Simulation summary

1. potassium lanthanum silicide (KLaSi4) (Pmmm): PET-OMat-S (machine-learned potential) B0 30 GPa
2. thallium calcium fluoride (TlCaF3) (Pm-3m), at the lattice parameters of CsCaF3: PET-OMat-S (machine-learned potential) B0 40 GPa
3. CdO (cadmium oxide) (Fm-3m): PBEsol (remark: doubtful) B0 143 GPa; vs experiment: bulk modulus 150 GPa (powder, high-pressure X-ray diffraction)
4. B1 hafnium nitride: r2SCAN B0 292 GPa; vs experiment: bulk modulus 306 GPa (rock salt)
5. SrCaVO4 (I4mm): CHGNet 0.3.0 (machine-learned potential) B0 107 GPa
6. GaAlInP3 (P3m1): PBEsol B0 78 GPa
7. Ga2Al2BP5 (R3m): PET-OMat-S+D3(BJ) (machine-learned potential) B0 95 GPa
8. rock salt chromium nitride: LDA (remark: not the ground state; doubtful) B0 331 GPa; vs experiment: bulk modulus 257 GPa (powder, 300 K, synchrotron X-ray diffraction in a large-volume press)